[LDA] plutonium disilicide (Cmmm): net spin moment = 0.00 Bohr magnetons per atom
[BLYP] Sr₂CoBiO₆ (strontium cobalt bismuth oxide) (I4/m): net spin moment = 0.14 Bohr magnetons per atom
[LDA] Zr2FeCo (P4/mmm): net spin moment = 0.14 Bohr magnetons per atom
[GGA-PBEsol] NbCo₂ intermetallic (P6₃/mmc), (101̄0) biaxial strain, ε∥ = -4.5%, ε⊥ = 0 (remark: doubtful): net spin moment = 0.13 Bohr magnetons per atom
[GGA-PBEsol] Cu₂NiMoO₆ (copper nickel molybdenum oxide) (R3): net spin moment = 0.35 Bohr magnetons per atom
[TM] L10 FePt (P4/mmm), +3% shear strain between [110] and [001]: net spin moment = 1.64 Bohr magnetons per atom [experiment: unstrained FePt (P4/mmm): net moment 1.7 μB/atom]
[PBE+U] RbLaNiO₃ (rubidium lanthanum nickel oxide) (C2/m): net spin moment = 0.00 Bohr magnetons per atom
[r²SCAN] iron monoboride (Pnma), FM configuration: net spin moment = 1.04 Bohr magnetons per atom [experiment: FeB (Pnma): saturation moment per atom 0.56 μB (extrapolated to 0 K)]
[r²SCAN] La₂MnCo₃As₄ (lanthanum manganese cobalt arsenide) (P4̄m2): net spin moment = 0.52 Bohr magnetons per atom
[HSE] praseodymium oxysulfide (P3̄m1), biaxially strained by +1.5% in the (112̄0) plane: net spin moment = 0.80 Bohr magnetons per atom
[r²SCAN] La₂FeHgO₆ (lanthanum iron mercury oxide) (R3̄), fixed La₂FeZnO₆ cell: net spin moment = 0.29 Bohr magnetons per atom
[LDA+U] cobalt metagermanate (R32), FM state: net spin moment = 0.60 Bohr magnetons per atom
[HSE] Ag2 As1 Mn2 S6 (C2/m), ferromagnetic (001) planes stacked antiferromagnetically: net spin moment = 0.00 Bohr magnetons per atom
[GGA-PBEsol] FeRh₄AuGa₂ intermetallic (P4/mmm): net spin moment = 0.52 Bohr magnetons per atom
[GGA-PBEsol] Ru4CoAl3 (P4/mmm) (remark: not the ground state): net spin moment = 0.00 Bohr magnetons per atom
[HSE] CoRu intermetallic (P3̄m1): net spin moment = 2.04 Bohr magnetons per atom